Ba<sub>4</sub>AsTe<sub>2</sub>I in I4/mmm by DFT-PBEsol => bulk modulus 30 GPa
Sc<sub>2</sub>V<sub>2</sub>SiGe in I4mm by PET-OMat-S (machine-learned potential) => bulk modulus 111 GPa
CdTaNi<sub>2</sub> in P4/mmm by SevenNet-l3i5 (machine-learned potential) => bulk modulus 122 GPa
ScMn<sub>2</sub>Al<sub>5</sub> in I4/mmm by PET-OMat-S (machine-learned potential) => bulk modulus 103 GPa
Rb<sub>2</sub>CaF<sub>2</sub>I<sub>2</sub> in I4/mmm by DFT-PBEsol => bulk modulus 20 GPa
PtCuPTe<sub>2</sub> in Cmc2<sub>1</sub> by DFT-r2SCAN => bulk modulus 97 GPa
VRh in Pmma, same cell size and shape as TaRh by DFT-PBEsol => bulk modulus 114 GPa
YbAu<sub>2</sub> in P6/mmm by DFT-r2SCAN => bulk modulus 78 GPa
Pt2Ni2GeSi3 in Pm by MACE-MPA-0 (machine-learned potential) => bulk modulus 159 GPa
TiRu<sub>2</sub>Ga in Fm-3m, same cell size and shape as TiCo<sub>2</sub>Ga by GAM => bulk modulus 357 GPa
Pb<sub>7</sub>SnSe<sub>8</sub> in Fm-3m by MACE-MPA-0 (machine-learned potential) => bulk modulus 44 GPa
rhombohedral LaHAt2 in R3m, on the lattice of LaFAt2 by rev-vdW-DF2 => bulk modulus 17 GPa
AgCu<sub>2</sub>Sn<sub>4</sub> in C2/m, same cell size and shape as NiCu<sub>2</sub>Sn<sub>4</sub> by PET-OMat-S (machine-learned potential) => bulk modulus 104 GPa
In3Au2Co2Sb3 in P3m1 by PET-OMat-S (machine-learned potential) => bulk modulus 74 GPa
SrCoAl2 in P21/m by DFT-r2SCAN => bulk modulus 60 GPa
Ag5Zn3 in P2/m by DFT-PBEsol => bulk modulus 114 GPa
Bi2LaGaO6 in R3 by MACE-MPA-0+D3(BJ) (machine-learned potential) => bulk modulus 95 GPa
CuNb<sub>2</sub>Sb<sub>3</sub> in P-4m2 by DFT-r2SCAN => bulk modulus 128 GPa
HT-TiPtGe by PET-OMat-S (machine-learned potential) => bulk modulus 168 GPa
BaAg<sub>4</sub>Sn in F-43m by PET-OMat-S (machine-learned potential) => bulk modulus 53 GPa
Pd3Co7 in C2/m by EAM (force field) => bulk modulus 178 GPa
IrSn2 in Fm-3m by DFT-HSE06 => bulk modulus 133 GPa
Co<sub>2</sub>CuAl in P4/mmm by MACE-MPA-0 (machine-learned potential) => bulk modulus 157 GPa
Lu2SbTe in Fd-3m by PET-MAD-S 1.6 (machine-learned potential) => bulk modulus 67 GPa
Pb<sub>4</sub>CdS<sub>3</sub>Se<sub>2</sub> in I4/mmm by DFT-PBEsol => bulk modulus 53 GPa
SrCaNI in R3m by DFT-r2SCAN => bulk modulus 50 GPa
Mn2FeGa in P4/mmm by MACE-MPA-0 (machine-learned potential) => bulk modulus 133 GPa
Rb5AuO2Se in P4/mmm by DFT-r2SCAN => bulk modulus 24 GPa
cuprous aluminate (CuAlO<sub>2</sub>) in C2 by MACE-MPA-0 (machine-learned potential) (remark: doubtful) => bulk modulus 132 GPa [experiment: CuAlO2 (R-3m): bulk modulus 200 GPa (high-pressure X-ray diffraction)]
YCoF<sub>5</sub> in C2/c by PET-OMat-S (machine-learned potential) => bulk modulus 87 GPa
ScBi3Sb2S9 in P3m1 by MACE-MPA-0+D3(BJ) (machine-learned potential) => bulk modulus 36 GPa
TiW<sub>3</sub>Co<sub>8</sub> in P3m1 by PET-OMat-S (machine-learned potential) => bulk modulus 217 GPa